Simulation summary

Within LDA, N1 Zr1 (P6_3/mmc, hexagonal) (remark: doubtful) is found to have an avg. Fermi velocity v_F of 4.795 10⁵ m/s.
Within GGA-PBEsol, the (11-20) face of Ge1 S1 Se1 Sn1 (R3m, rhombohedral) (4.0 Å thin film) is found to have a valence band maximum below the vacuum level of 4.86 eV.
A nanosheet of orthorhombic GeS (Pnma, orthorhombic) (layer count 2) was studied in r²SCAN, where its calculated band gap equals 1.71 eV. Experimentally, GeS (Pnma) has a band gap of 1.6 eV (nanostructure, 60 layers, absorption edge).
TaNbN (P4/nmm) was studied in PET-MAD-S 1.6 (machine-learned potential), where its heat of formation equals -0.86 eV/atom.
A nanosheet of Pt2 S6 Se1 Ta2 Te1 was studied in revPBE, where its electronic DOS in a window of about ±0.4 eV centered on the Fermi energy equals 0.428 states/eV per atom.
Fluorine on the oxygen site (F_{O}) (next to 1 W) in O3 W1 (P-42_1m, tetragonal) (substituted fraction x = 1/24) was studied in GGA-PBEsol (remark: doubtful), where its total magnetic moment per cell equals 0.330 μB and its largest on-site spin moment equals 0.016 μB.
Within RPBE, hafnium on the tantalum site (Hf_{Ta}) in Fe4 Mn1 Ta1 (P6_3mc, hexagonal) (25% Hf doping) is found to have an electronic DOS in a window of about ±0.4 eV centered on the Fermi energy of 1.080 states/eV per atom, a near-E_F spin polarization of -3.29 %, a total magnetic moment per cell of 34.03 μB and a largest on-site spin moment of 3.068 μB.
Within GGA-PBEsol, the (110) face of As1 Ga1 (14.3 Å thin film) is found to have a valence band maximum below the vacuum level of 4.86 eV. Measurements on the (110) surface of As1 Ga1 (F-43m) find an ionisation energy of 5.56 eV ((110) face).
Within GGA-PBEsol, the neutral phosphorus vacancy (V_{P}) (site 2 of 2) in Br1 Cl1 Li8 P2 (P2/m, monoclinic) (calculated in a cell of 24 atoms) is found to have a mean outward displacement of first-shell atoms from the defect site of 0.027 Å and a max. displacement of host atoms of 0.195 Å.
A nanosheet of Ga3 In1 S1 Se1 Te2 was studied in GGA-PBEsol (remark: doubtful), where its EA equals 4.29 eV.
Within HSE, Rb2PdC2 (P-3m1) is found to have a calculated band gap of 2.39 eV. Experiment gives it an optical gap of 2.77 eV (at the absorption edge's inflection point, at an unstated temperature, by diffuse reflectance, on a powder).
Within LDA, the (0001) surface of α-quartz GeO2 (P3121) (7.7 Å film) is found to have a valence band maximum below the vacuum level of 8.53 eV.